{"formula": "Li₂TaNbS₆", "sg": "No. 26", "xc": "MACE-MPA-0 (machine-learned potential)", "remark": "without LO-TO splitting", "highest zone-center phonon [cm-1]": 421}
{"formula": "WCrO₆", "sg": "No. 123", "xc": "MACE-MPA-0 (machine-learned potential)", "remark": "without LO-TO splitting", "highest zone-center phonon [cm-1]": 719}
{"formula": "SiC", "sg": "No. 38", "case": "+3% (001) biaxial strain, out-of-plane dimension fixed", "observed": "unstrained SiC (3-layer polytype, F-43m): highest zone-centre phonon 795 cm⁻¹ (Raman)", "xc": "non-SCC DFTB (tight binding)", "remark": "without LO-TO splitting", "highest zone-center phonon [cm-1]": 880}
{"formula": "rutile SnO2", "sg": "P42/mnm", "case": "+0.75% uniaxial strain along [100]", "observed": "unstrained SnO2 (rutile, P42/mnm): highest zone-centre phonon 779.5 cm⁻¹ (powder, 80 K, Raman spectroscopy)", "xc": "DFT (PBEsol)", "remark": "without LO-TO splitting", "highest zone-center phonon [cm-1]": 734}
{"formula": "TiAsCl", "sg": "P3m1", "case": "-1% biaxial strain in the (0001) plane", "xc": "DFT (LDA)", "remark": "without LO-TO splitting", "highest zone-center phonon [cm-1]": 330}
{"formula": "TlInP2", "sg": "R3m", "case": "+2% biaxial strain in the (11-20) plane, other dimensions held", "xc": "MACE-MPA-0+D3(BJ) (machine-learned potential)", "remark": "without LO-TO splitting", "highest zone-center phonon [cm-1]": 305}
{"formula": "Al2AsSb", "sg": "R3m", "case": "+4.5% shear strain between [1-100] and [0001]", "xc": "PBE+D3(BJ)", "remark": "without LO-TO splitting", "highest zone-center phonon [cm-1]": 361}
{"formula": "KLaO₂", "sg": "No. 166", "case": "+3.6% biaxial strain parallel to (101̄0)", "xc": "PET-OMat-S+D3(BJ) (machine-learned potential)", "remark": "without LO-TO splitting", "highest zone-center phonon [cm-1]": 402}
{"formula": "Na₆AsPO₈", "sg": "No. 195", "xc": "SevenNet-0 (machine-learned potential)", "remark": "without LO-TO splitting", "highest zone-center phonon [cm-1]": 960}
{"formula": "2H-Si₀.₅Ge₀.₅", "observed": "Si0.5Ge0.5 (diamond-type random alloy, Fd-3m): highest zone-centre phonon 490 cm⁻¹ (film, 300 K, Raman scattering)", "xc": "GFN1-xTB (tight binding)", "remark": "without LO-TO splitting", "highest zone-center phonon [cm-1]": 333}
{"formula": "Ba₂SnTi₃O₉", "sg": "No. 123", "xc": "DFT (PBEsol)", "remark": "without LO-TO splitting", "highest zone-center phonon [cm-1]": 718}
{"formula": "CaTiO₂Te", "sg": "No. 156", "xc": "DFT (PBE)", "remark": "without LO-TO splitting", "highest zone-center phonon [cm-1]": 549}